Computed values

crystal  symmetry  system  experiment  method  remark  result
orthorhombic perovskite TiBaO₃  -  -  TiBaO3 (tetragonal, P4mm): smallest direct gap = 3.05 eV (single crystal, 298 K, from k^2 extrapolation, optical absorption edge)  HSE06 hybrid DFT  -  calculated smallest direct gap 4.191 eV
Al₅AsSb₄  I4̄, no. 82  -  -  GGA-PBEsol  -  long-wavelength refractive index (mean over directions) 3.413
FeLiF₆  R3̄, no. 148  under +5.4% shear between [0001] and [112̄0]  -  G0W0+BSE  -  binding energy of the lowest direct exciton 3.699 eV; energy of the lowest bright exciton 3.734 eV
Mg2RhIn3  R-3m  -  -  r2SCAN meta-GGA  -  volume 21.0 Å³ per atom
SnInCuTe₃Se  P1, no. 1  -  -  PET-OMAD-S (machine-learned potential)  -  formation energy -0.21 eV per atom
Pd₂Mg₃Ca₂  C2/m, no. 12  -1% equibiaxial strain in (001)  -  r2SCAN meta-GGA  -  longest distance from Ca to its first shell of neighbours 3.794 Å; strain normal to the (001) plane 0.996 %
NaSc2BiO6  R3  at 8 GPa  -  SevenNet-0 (machine-learned potential)  without LO-TO splitting  highest zone-center phonon frequency 647 cm⁻¹
NaNiO2  P21/c  -  -  GGA-PBEsol  -  formation energy -1.16 eV per atom
InB₄Sb₅  Imm2, no. 44  -  -  SevenNet-0 (machine-learned potential)  -  bulk modulus 87 GPa
Al₃CuNi₄  P4/mmm, no. 123  -  -  GGA-PBEsol  -  density of states within about 0.2 eV of the Fermi level 0.472 states/eV per atom; shear modulus (Hill average) 67.86 GPa; Young's modulus (Hill average) 180.7 GPa; elastic constant C11 211.9 GPa; elastic constant C12 163.9 GPa; elastic constant C13 162.7 GPa
K₂SiH₆  Fm3̄m, no. 225  -  -  HSE06 hybrid DFT  -  calculated smallest direct gap 3.520 eV
CdCN₂  R3̄m, no. 166  -1.5% axial strain in the [112̄0] direction  -  GGA-PBEsol  -  calculated band gap 2.22 eV
CdMgS₂  Pmmn, no. 59  -  -  r2SCAN meta-GGA  -  volume 19.0 Å³ per atom
Hg₂Cd₄S₃Se₃  Cm, no. 8  -  -  HISS  -  volume 26.8 Å³ per atom
TiRb₂Br₄I₂  C2/m, no. 12  -  -  mTASK  doubtful  hole mass (harmonic mean over directions) 1.389 m_e
AlGaSb₂  P3m1, no. 156  +2% uniaxial deformation along [0001], cell otherwise fixed  -  HSE06 hybrid DFT  -  calculated band gap 0.76 eV
Sb4Se4BrCl3  Cm  -  -  r2SCAN+D3(BJ)-ATM  -  volume 28.8 Å³ per atom
BiNa₂CsBr₆  R3, no. 146  +1.2% equibiaxial strain in (0001)  -  GGA-PBEsol  -  volume 35.2 Å³ per atom
ZnAuLaSb₂  P3m1, no. 156  -  -  HSE06 hybrid DFT  -  lowest optical phonon at the zone centre (negative if imaginary) 55.93 cm⁻¹
CaPdAlGe  R3m  -  -  GGA-PBEsol  -  elastic Debye temperature 321.1 K
Y₆Sb₃Te₂Se  C2/m, no. 12  -  -  AM05  -  density of states within about 0.4 eV of the Fermi level 0.403 states/eV per atom
Ba₂HFI₂  P4̄m2, no. 115  +0.8% axial strain in the [110] direction  -  r2SCAN meta-GGA  -  volume 29.3 Å³ per atom
Na₂FrAsSe₄  I4̄2m, no. 121  -  -  r2SCAN+D3(BJ)  -  static dielectric constant 7.1
AlCsSe₃  Cc, no. 9  -0.8% equibiaxial strain in (001)  -  PET-OMAD-S (machine-learned potential)  -  volume 31.8 Å³ per atom
AuCd-type PtNb  -  -  -  GGA-PBEsol  -  volume 15.9 Å³ per atom
AlInSc₂N₄  P3m1, no. 156  -  -  GGA-PBEsol  without LO-TO splitting  highest zone-center phonon frequency 729 cm⁻¹
CuCs₅SbAs  R3m, no. 160  -  -  r2SCAN+D3(BJ)+SOC  -  formation energy -0.47 eV per atom
Ta4Cr  R-3m  on the lattice of V4Cr  -  vdW-DF3-opt1  -  density of states within about 0.2 eV of the Fermi level 0.779 states/eV per atom
AuNiRh₄  P4/mmm, no. 123  -  -  HSE06 hybrid DFT  -  formation energy 0.15 eV per atom
GaAgRbF₅  Pmmm, no. 47  -  -  HSE06 hybrid DFT  -  calculated smallest direct gap 5.199 eV
beta-HgS  F-43m  +1% uniaxial strain along [001]  HgS (F-43m): optical gap = 0.54 eV (film, absorption edge from transmission and reflection)  WC  -  calculated band gap 0.00 eV
AuSeCl  P1̄, no. 2  -  -  DFT-LDA  -  formation energy -0.14 eV per atom